{"compound": "cubic Laves phase ZrZn2", "system": "[001] axis strained uniaxially by -2%", "method": "WC", "electronic DOS in a window of about ±0.2 eV centered on the Fermi energy [states/eV per atom]": 1.216}
{"compound": "Au5Sn", "space_group": "R32", "system": "[0001] axis strained uniaxially by +1.6%", "measured": "unstrained Au5Sn (R32): volume = 17.88 Å³/atom (diffraction)", "method": "MACE-MPA-0 (machine-learned potential)", "mean atomic volume [Å3/atom]": 19.1}
{"compound": "zinc silicon nitride (ZnSiN2)", "space_group": "P3m1", "system": "at a pressure of 3 GPa", "method": "SCAN", "conduction-band effective mass [m_0]": 0.27}
{"compound": "NiRu", "space_group": "R-3m", "system": "lattice parameters set to NiCu values", "method": "r²SCAN", "product of resistivity and electron mean free path, averaged over directions [10⁻¹⁶ Ω m²]": 4.407, "ab-plane ρ × λ [10⁻¹⁶ Ω m²]": 4.256, "c-axis resistivity–mean free path product [10⁻¹⁶ Ω m²]": 4.745}